Computed values

We ran r²SCAN on Ba$_2$K$_6$Na$_4$O$_7$ (space group P$\bar{3}$m1) and found that its volume per atom is 19 Å^3/atom.
When KAgPtCl6 (space group R3) is calculated with r2SCAN+rVV10, the volume per atom is 25 Å^3/atom.
We ran r²SCAN on Bi$_2$Ni$_3$Sb$_2$ (space group P$\bar{3}$m1) and found that its volume per atom is 21 Å^3/atom.
We ran r²SCAN on AcCo$_2$Ge$_2$ (space group I4/mmm) and found that its volume per atom is 19 Å^3/atom.
When CaZnGa2O5 (space group Cmcm) is calculated with r²SCAN, the volume per atom is 10 Å^3/atom.
We ran PBE on BaLa4Y5 (space group P-6m2) and found that its volume per atom is 36 Å^3/atom.
We ran HSE06+D3 on grossular (Al$_2$Ca$_3$O$_{12}$Si$_3$) and found that its volume per atom is 10 Å^3/atom. Experimentally, it has a volume of 9.77 Å³/atom (100 K, diffraction).
We ran r2SCAN+rVV10 on Cd$_2$F$_6$Pd (space group Cmce) and found that its volume per atom is 13 Å^3/atom.
We ran r²SCAN on B$_2$ClY$_2$ (space group P$\bar{6}$m2) and found that its volume per atom is 16 Å^3/atom.
When Lu$_3$SbSe$_6$ (space group Fdd2) is calculated with r2SCAN+rVV10, the volume per atom is 27 Å^3/atom.
When Ta4Nb2Hg3C3 (space group P-3m1) is calculated with r²SCAN, the volume per atom is 16 Å^3/atom.
When C$_2$NiU$_2$ (space group I4/mmm) is calculated with r²SCAN, the volume per atom is 15 Å^3/atom.
When GeRuSc (space group P$\bar{6}$2m) is calculated with r²SCAN, the volume per atom is 16 Å^3/atom.
When PbS$_2$Ta (space group P$\bar{6}$m2) is calculated with PBE, the volume per atom is 22 Å^3/atom.
When hcp scandium (space group P6$_3$/mmc) is calculated with PBE, the volume per atom is 25 Å^3/atom. When Sc (P63/mmc) is measured, the volume is 24.81 Å³/atom (diffraction).
We ran r2SCAN+rVV10 on lanthanum diiodide (LaI$_2$) (space group P$\bar{3}$m1) and found that its volume per atom is 40 Å^3/atom. Measurements on LaI2 (I4/mmm) find a volume of 35.81 Å³/atom (diffraction).
We ran r2SCAN+rVV10 on bismuth sulfide chloride (BiSCl) (space group P2$_1$/m) and found that its volume per atom is 26 Å^3/atom. As measured, BiSCl (Pnma) has a volume of 25.79 Å³/atom (diffraction).
We ran r2SCAN+rVV10 on BaBePt (space group Cmce) and found that its volume per atom is 24 Å^3/atom.
We ran r2SCAN+rVV10 on F$_8$SnTh (space group Pmm2) and found that its volume per atom is 15 Å^3/atom.
We ran r²SCAN on LaRhSb (space group Pnma) and found that its volume per atom is 24 Å^3/atom.
When AlCdF$_6$Li (space group P$\bar{3}$1c) is calculated with r²SCAN, the volume per atom is 11 Å^3/atom.
We ran PBEsol on IrZn2 (space group Cmcm) and found that its volume per atom is 13 Å^3/atom.
When SrPtAl (space group Pnma) is calculated with r²SCAN, the volume per atom is 23 Å^3/atom.
We ran r2SCAN+D4 on AlGeS (space group R$\bar{3}$m) and found that its volume per atom is 22 Å^3/atom.